Simulation summary

## TlCrS2O8 (P321, trigonal)
r2SCAN meta-GGA results
largest local magnetic moment (spin contribution): 2.810 Bohr magnetons

## marcasite-type FeSe2 (Pnnm)
r2SCAN meta-GGA results
bulk modulus K: 126 GPa
expt.: bulk modulus = 114.1 GPa (marcasite-type orthorhombic, single crystal, 300 K, single-crystal X-ray microdiffraction in diamond anvil cell)

## SrAl2HfO6 (R32, rhombohedral), under 3 GPa pressure
RPBE results
atomic volume: 10.5 Å3/atom

## ordered Ge0.125Si0.875 (R3m, rhombohedral)
DFT (PBEsol) results
remark: without LO-TO splitting
highest phonon wavenumber at q = 0 (without LO–TO splitting): 500 1/cm

## VNbO4 (Cmmm, orthorhombic), under biaxial strain of +1.2% in the (001) plane
DFT (PBEsol) results
electronic density of states near the Fermi level (within about 0.2 eV): 0.530 states/eV per atom
spin polarization around the Fermi energy: 80.27 %
largest local magnetic moment (spin contribution): 1.455 Bohr magnetons
strain energy per atom: 3.262 meV per atom
mean in-plane stress (negative in compression): 4.430 GPa

## TlGaBi2 (P4/mmm)
DFT-LDA results
electronic density of states near the Fermi level (within about 0.2 eV): 0.438 states/eV per atom

## AlB3N2P2 (P3m1), +2.4% biaxial strain in the (0001) plane
r2SCAN+D3(BJ) results
atomic volume: 11.4 Å3/atom

## Li8HfO6 (R-3, rhombohedral), under 6 GPa pressure
PET-MAD-S 1.6 (machine-learned potential) results
atomic volume: 8.3 Å3/atom

## ZnSnO3 (R32, rhombohedral), relaxed from the R32 structure
DFT (PBEsol) results
atomic volume: 11.4 Å3/atom

## BaCuMnF7 (C2/c, monoclinic)
r2SCAN meta-GGA results
largest local magnetic moment (spin contribution): 3.730 Bohr magnetons

## Hf2Al3C4 (P63/mmc)
r2SCAN meta-GGA results
electronic density of states near the Fermi level (within about 0.4 eV): 0.094 states/eV per atom

## HfZr2TiS8 (Amm2, orthorhombic)
DFT (PBE) results
calculated Eg: 0.78 eV

## HfVO4 (Pmn21, orthorhombic)
DFT (PBEsol) results
electronic density of states near the Fermi level (within about 0.4 eV): 0.419 states/eV per atom
largest local magnetic moment (spin contribution): 0.984 Bohr magnetons
ΔE (vs. I-4m2 phase): -1.69 meV per atom

## NbSi2CGe2 (P3m1, trigonal), at the lattice parameters of ZrSi2CGe2
DFT (PBEsol) results
avg. NN distance rNN: 2.233 angstrom
average nearest-neighbor distance at the 10-coordinate Nb site: 2.963 angstrom

## GaB3N2P2 (R3m, rhombohedral)
vdW-DF-C09 results
hole effective mass mh* harmonically averaged over directions: 0.408 m0

## cubic TiH2
DFT (PBE) results
atomic volume: 7.2 Å3/atom
expt.: volume = 7.25 Å³/atom (diffraction)

## Ba2NbTiO6 (P4/mmm, tetragonal)
DFT (PBEsol) results
crystal density: 6.484 g/cm3
avg. NN distance rNN: 2.170 angstrom
length of lattice vector a: 4.032 angstrom
c: 8.058 angstrom
average nearest-neighbor distance at the 6-coordinate Nb site: 2.014 angstrom

## antifluorite K2Se, under biaxial strain of +3% in the (001) plane
DFT (PBEsol) results
remark: without LO-TO splitting
highest phonon wavenumber at q = 0 (without LO–TO splitting): 121 1/cm

## HInO2 (Pmn21)
LAK results
calculated Eg: 2.82 eV
expt.: optical gap = 3.7 eV (at an unstated temperature, by diffuse reflectance, on a powder)

## MnNiAl2 (P4/mmm, tetragonal)
r2SCAN+rVV10 results
remark: doubtful: it includes the strain energy of another functional's geometry
E_form: -0.48 eV atom⁻¹

## anatase TiO2 (I41/amd), at 9 GPa
DFT (PBE) results
atomic volume: 11.1 Å3/atom
expt.: TiO2 (I41/amd) at ambient pressure: volume = 11.36 Å³/atom (diffraction)

## YAlN2 (P4/mmm, tetragonal)
SCAN results
atomic volume: 12.1 Å3/atom

## HfZr3O8 (P-4m2)
DFT (PBE) results
atomic volume: 11.5 Å3/atom

## ordered Mo0.75W0.25S2 (Imm2, orthorhombic), uniaxially strained by +1.5% along [100], zero transverse strain
GFN1-xTB (tight binding) results
remark: doubtful: it relaxed to a cell whose proportions differ from the given one's by over 8%
electron effective mass m*: 0.81 m0